| formula | symmetry | case | method | remark | result | measured |
|---|---|---|---|---|---|---|
| GePd$_{2}$Si | Pmc2$_{1}$ | - | MACE-MPA-0 (machine-learned potential) | - | modulus of rigidity (Hill average) 49.78 GPa; Young's modulus (Voigt–Reuss–Hill average) 131.7 GPa; VRH Poisson's ratio 0.322; polycrystalline longitudinal sound velocity 4.758 km s⁻¹; transverse acoustic velocity v$_{T}$ in polycrystalline form 2.437 km s⁻¹; Debye temperature Θ$_{D}$ from the average sound velocity 325.7 K | - |
| Co4PtMn3 | R3m | - | MACE-MPA-0 (machine-learned potential) | - | modulus of rigidity (Hill average) 71.91 GPa; Young's modulus (Voigt–Reuss–Hill average) 169.6 GPa; C11 214.8 GPa; C12 24.62 GPa; C13 21.92 GPa; C33 226.0 GPa | - |
| ScMn2Al5 | I4/mmm | -0.8% biaxial strain in the (001) plane | DFT (PBEsol) | - | net spin moment 0.00 Bohr magnetons per atom | - |
| Ba$_{2}$CoN$_{2}$Ni | Pmmm | - | DFT (r2SCAN) | - | net spin moment 0.00 Bohr magnetons per atom | - |
| ZnRhTe | F-43m | - | hybrid DFT (HSE06) | - | theoretical E$_{g}$ 0.00 eV | - |
| MnPt$_{2}$Ti | P4/mmm | - | DFT (PBEsol) | - | theoretical density 14.41 g/cm^3; avg. NN distance r$_{NN}$ 2.709 Å; unit-cell parameter a 3.869 Å; cell length c 3.793 Å; mean bond length between the Ti site and its 12 nearest neighbours 2.718 Å | - |
| rock-salt LuBi | Fm-3m | -1.5% uniaxial strain along [001], other dimensions held | DFT (PBEsol) | - | avg. NN distance r$_{NN}$ 3.020 Å; minimum distance from Lu to its nearest neighbors 3.020 Å; longest Lu bond length in the first coordination shell 3.066 Å | - |
| CoGaRuZr | F$\bar{4}$3m | - | MACE-MPA-0 (machine-learned potential) | - | enthalpy of formation -0.48 eV atom⁻¹ | - |
| La$_{5}$OsSe$_{4}$ | I4/m | - | rMS-RPBEl | - | average DOS within approximately ±0.2 eV of the Fermi level 0.824 states/eV per atom | - |
| Li$_{8}$O$_{8}$PbSn | Amm2 | on the lattice of Li8SnGeO8 | evGW0@PBEsol | - | theoretical E$_{g}$ 4.27 eV | - |
| INZr | - | two-dimensional crystal | DFT (r2SCAN) | - | mean 2D Young's modulus 154.3 N/m | - |
| CdMgSSe$_{2}$Zn | P2$_{1}$ | - | SevenNet-l3i5 (machine-learned potential) | - | cell volume per atom 25.5 A^3/atom | - |
| double perovskite BiCl$_{6}$Cs$_{2}$Cu | Fm$\bar{3}$m | - | DFT (r2SCAN) | - | Debye temperature Θ$_{D}$ from the average sound velocity 163.3 K | - |
| Ba$_{2}$FeO$_{6}$Pb | Fm$\bar{3}$m | at 12 GPa | TM | not the ground state | net spin moment 0.35 Bohr magnetons per atom | - |
| GaV$_{3}$ | P6$_{3}$/mmc | - | HISS | doubtful: the average over energy may be far from the value at the Fermi level itself, and can even change the other way | average DOS within approximately ±0.2 eV of the Fermi level 0.532 states/eV per atom | - |
| AlS2 | P-1 | - | HSE12s | - | theoretical minimum direct band gap 2.634 eV | - |
| SrTiO3 | P4mm | - | DFT-LDA | - | electron effective mass 0.53 mₑ | SrTiO3 (Pm-3m): electron mass = 1.5 mₑ (a cyclotron mass, at a low temperature, by quantum oscillations, on electron-doped single crystals) |
| Ca$_{5}$Se$_{6}$Sr | C2/m | - | GLLB-SC | - | theoretical minimum direct band gap 4.763 eV | - |
| Ni$_{7}$Pd$_{9}$ | I4/mmm | - | MS0 | doubtful: the run may have ended in a false, metastable or unconverged electronic or spin state | average DOS within approximately ±0.4 eV of the Fermi level 0.949 states/eV per atom; spin polarization ratio near the Fermi energy -11.17 %; largest on-site spin moment 1.144 μ_B | - |
| 2H β-GaSe | - | - | SCAN0 | - | theoretical E$_{g}$ 2.79 eV | band gap = 2.09 eV (hexagonal) |
| PdV$_{5}$ | P4/mmm | - | PET-OMAD-S (machine-learned potential) | - | bulk elastic modulus 183 GPa | - |
| AlTiZn | P6$_{3}$/mmc | +2% uniaxial strain along [1-100] | MACE-MPA-0 (machine-learned potential) | - | elastic strain energy 3.900 meV atom⁻¹; uniaxial tensile stress (negative in compression) 3.920 GPa | - |
| Cr$_{4}$Ga | I4/m | - | DFT (PBEsol) | - | C33 412.1 GPa; C44 135.2 GPa; VRH Poisson's ratio 0.281; polycrystalline longitudinal sound velocity 7.186 km s⁻¹; transverse acoustic velocity v$_{T}$ in polycrystalline form 3.962 km s⁻¹; Debye temperature Θ$_{D}$ from the average sound velocity 580.3 K | - |
| Ga2Al4AsP5 | P3m1 | - | DFT (PBEsol) | without LO-TO splitting | highest optical phonon frequency at Γ 463 cm-1 | - |